| Compound | Symmetry | Functional | Result | expt. |
|---|---|---|---|---|
| Ho2Te5 | Cmcm | r2SCAN+rVV10 | wavelength (dip in reflectance) 510 nm; reflectance (dip in reflectance) 24 % | - |
| Y2AgAuS4 | P-6m2 | r2SCAN+rVV10 | field gradient Vzz (Ag) -23.2 ×10²¹ V/m²; field gradient's asymmetry (Ag) 0.00; field gradient Vzz (Y) 2.23 ×10²¹ V/m²; field gradient's asymmetry (Y) 0.00 | - |
| Ca2N | R-3m | r2SCAN+rVV10 | bulk modulus 37 GPa | bulk modulus 45 GPa (synchrotron powder XRD in a diamond-anvil cell at room temperature) |
| NiWO4 | P2_1/c | r2SCAN+U shifted to the HSE06 gap | refractive index at 589 nm (at 11° from c) 2.53; refractive index at 589 nm (along b) 2.61; refractive index at 589 nm (at 35° from a) 2.77 | - |
| CsUSeS | R3m | r2SCAN+rVV10 | states at the Fermi level 0.11 per eV per atom | - |
| HfTiGe | P-62m | r²SCAN | permittivity at 633 nm (ε1) -1.2; permittivity at 633 nm (ε2) 20 | - |
| CaSc4Au5 | P4/mmm | r²SCAN | interband ε2 (0.5 eV) 114; interband ε2 (0.75 eV) 30; interband ε2 (1 eV) 12; interband ε2 (1.25 eV) 7.1; interband ε2 (1.5 eV) 6.3; interband ε2 (2 eV) 5.9 | - |
| CaMg2SbAs | P3m1 | r2SCAN+rVV10 | gap slope with pressure -17.3 meV/GPa; calculated gap slope with log volume 0.85 eV; calculated least direct gap slope with log volume -3.14 eV; hydrostatic bulk modulus 49.3 GPa | - |
| Ba2SrNpS6 | P2_1/c | r2SCAN+rVV10 | electrons per atom (filled shells, Ba 5p) 6.0; band centre from the valence band top (filled shells, Ba 5p) -11.85 eV; electrons per atom (filled shells, Np 6d) 2.8; electrons per atom (filled shells, Np 5f) 3.9; band centre from the valence band top (filled shells, Np 5f) -1.02 eV; electrons per atom (filled shells, S 3p) 4.9 | - |
| Y3O2(SeO3)2Cl | Pnma | r²SCAN | volume 15.8 Å³/atom | - |
| V2FeRu | P4/mmm | r²SCAN | permittivity at 633 nm (ε1) 10; permittivity at 633 nm (ε2) 29 | - |
| CsTl5Bi2 | Immm | r2SCAN+rVV10 | permittivity at 633 nm (ε1) 3.7; permittivity at 633 nm (ε2) 21 | - |